Simulation summary

Lu2Ru2O7 (space group Fd-3m) was studied in r²SCAN+U, where its incompressibility equals 215 GPa. Sn$_8$Zn$_4$Cd$_3$RuSb$_{16}$ (space group I$\bar{4}$) was studied in r²SCAN+rVV10, where its incompressibility equals 48 GPa. Y2Co2In (space group Immm) was studied in r²SCAN, where its incompressibility equals 71 GPa. rock-salt gallium telluride was studied in r²SCAN+rVV10, where its incompressibility equals 57 GPa. As measured, GaTe (C2/m) has a bulk modulus of 30 GPa (lattice constants under pressure). rock-salt ZrN (space group Fm-3m) was studied in r²SCAN+rVV10, where its incompressibility equals 269 GPa. When ZrN (Fm-3m) is measured, the bulk modulus is 216 GPa (single crystal, from measured single-crystal elastic constants). TcTa$_2$ (space group I4/mmm) was studied in r²SCAN, where its incompressibility equals 250 GPa. Within r²SCAN, InCo$_2$Gd$_2$ (space group Cmmm) is found to have an incompressibility of 71 GPa. Within r²SCAN, AlCuMgLi (space group F$\bar{4}$3m) is found to have an incompressibility of 71 GPa. Ba$_2$PN$_3$ (space group Cmce) was studied in r²SCAN, where its incompressibility equals 86 GPa. PtCoLa$_2$O$_6$ (space group P2$_1$/c) was studied in r²SCAN+U, where its incompressibility equals 168 GPa. Y247 (Y-247) was studied in r²SCAN, where its incompressibility equals 122 GPa. ScAsO$_3$ (space group R3m) was studied in r²SCAN+rVV10, where its incompressibility equals 96 GPa. AgBa$_{12}$Na$_{15}$As$_{16}$ (space group Cm) was studied in r²SCAN+rVV10, where its incompressibility equals 36 GPa. Within r²SCAN, Cu$_2$La$_3$Si$_3$ (space group Cmcm) is found to have an incompressibility of 74 GPa. AlIr$_3$ScY (space group R3m) was studied in r²SCAN, where its incompressibility equals 176 GPa. Within r²SCAN, TmNi2P2 (space group I4/mmm) is found to have an incompressibility of 165 GPa. AlAuSc (space group P$\bar{6}$2c) was studied in r²SCAN, where its incompressibility equals 113 GPa. BeCd$_4$S$_5$ (space group I$\bar{4}$) was studied in r²SCAN, where its incompressibility equals 66 GPa. Within r²SCAN, KLaSiS4 (space group P21) is found to have an incompressibility of 22 GPa. tetragonal chromium monoboride was studied in r²SCAN, where its incompressibility equals 270 GPa. Experiment gives CrB (Cmcm) a bulk modulus of 269 GPa (powder, X-ray diffraction under hydrostatic compression). Within r²SCAN, Ta$_2$ZnN$_4$ (space group Fd$\bar{3}$m) is found to have an incompressibility of 223 GPa. MgNi3Rh3P4 (space group P-6m2) was studied in GGA-PBEsol, where its incompressibility equals 212 GPa. Cu$_6$La$_2$Sr (space group P6/mmm) was studied in DFT-LDA, where its incompressibility equals 75 GPa. Within r²SCAN, AuHf$_{48}$Mg$_{15}$N$_{16}$ (space group Fmm2) is found to have an incompressibility of 126 GPa.